Computed values

monoclinic AgCuO₂ (001) (P2₁/c), 7.2-Å-thick slab by DFT (LDA) => work function 5.84 eV
La3PtSi3 (P-1), neutral Kr interstitial, 28-atom cell, from the pure elements by DFT-HSE06 (remark: doubtful: it includes the strain energy of another functional's geometry) => formation energy 5.07 eV
Cu6InO8 (I4/mmm), P substituting for O, 1 in 16 by DFT (LDA) (remark: doubtful: it includes the strain energy of another functional's geometry) => substitution energy 3.69 eV
monoclinic Co₃Si₂ (C2/m) by DFT-r2SCAN => lattice constant a 6.468 Å, lattice constant b 3.737 Å, lattice constant c 4.657 Å, density 6.875 g/cm³, mean distance to the nearest neighbour 2.267 Å, mean distance from Si to its 8 nearest neighbours 2.301 Å
L12 ZrRh₃ by v2-sregTM => density of states within about 0.4 eV of the Fermi level 0.888 states/eV per atom
tetragonal Ca₂PtAu (110) (P4/mmm), 9.9-Å-thick slab by DFT-r2SCAN => surface energy 0.76 J/m2
rhombohedral Cd₅HgSSe₅ (R3), substitutional Li on the Cd site (site 2 of 3), 1 out of 10 by DFT-HSE06 => calculated gap between filled and empty levels 0.000 eV
monoclinic NiAgCu₆ (Pm), neutral interstitial B, 32-atom supercell, elemental reference states by DFT-HSE06 (remark: doubtful: it includes the strain energy of another functional's geometry) => formation energy 0.94 eV
Mg2Sn2GeO8 (C2/m), (100) surface, 10.0 Å film by DFT-PBEsol => ionization energy 6.90 eV
monoclinic LiPoO₂Br (010) (P2₁/m), 8.2-Å-thick slab by DFT-HSE06 => surface energy 0.33 J/m2
Cs2CuBrCl6 (I4/mmm), (100) surface, 7.5 Å film by DFT-PBEsol => surface energy 0.11 J/m2
tetragonal LaRhAsO (100) (P4/nmm), 8.2-Å-thick slab by DFT (LDA) => density of states within about 0.2 eV of the Fermi level 0.237 states/eV per atom
trigonal W₂V₂S₅Te₃ (P3m1) by DFT (LDA) => density of states within about 0.4 eV of the Fermi level 0.463 states/eV per atom, spin polarisation near the Fermi level -12.16 %, largest spin moment on one atom 0.617 μB
rhombohedral Ag₂Cu₇ (112̄0) (R3̄), 4.6-Å-thick slab by DFT (LDA) (remark: doubtful: it includes the strain energy of another functional's geometry) => surface energy 1.67 J/m2
beta-AgAlO₂, substitutional Nb on the Al site, 1 out of 8 by DFT-HSE06 => calculated widest gap near the Fermi level 1.553 eV, calculated gap between filled and empty levels 1.553 eV; vs experimental value: AgAlO2 (Pna21): optical gap = 2.95 eV (at an unstated temperature, on a powder)
cubic HfCo₅ (F4̄3m) by DFT-PBEsol => lattice constant a 6.603 Å
LiScZrCoCu2Al3 (Pm) by DFT-PBEsol => volume 15.5 Å³/atom
tetragonal SrScPt₂Zn (100) (I4̄m2), 8.3-Å-thick slab by r2SCAN+SOC (remark: doubtful: it includes the strain energy of another functional's geometry) => surface energy 1.13 J/m2
monoclinic HgZnSSe (010) (Pm), 18.1-Å-thick slab by DFT-r2SCAN => electron affinity 4.57 eV
Pb5Sn2Se2Te5 (Cm), Bi substituting for Pb (site 2 of 5), 1 in 15 by BEEF-vdW (remark: doubtful: it includes the strain energy of another functional's geometry) => substitution energy 1.07 eV
orthorhombic Y₃ScO₆ (Cmc2₁), neutral interstitial F, simulation box of 40 atoms by DFT-r2SCAN => net spin moment of the cell 1 μB, largest spin moment on one atom 0.151 μB
triclinic Zr₂CrWTa₄C₈ (P1̄) by HSEsol (remark: doubtful: it includes the strain energy of another functional's geometry) => energy of mixing from ZrCrTa2C4 and ZrWTa2C4 in the C2/m structure -6.095 meV/atom
Hf2SnSe6 (C2/m) by HSE06+D3 => mean spacing of the layers 6.373 Å
cubic CdO (111) (Pm3̄n), 5.4-Å-thick slab by DFT (LDA) (remark: doubtful: it includes the strain energy of another functional's geometry) => surface energy 0.69 J/m2; vs experimental value: CdO (Fm-3m): mean surface energy = 0.5 J/m² (rough surface enthalpy from heat of dissolution of powder, heat of solution calorimetry)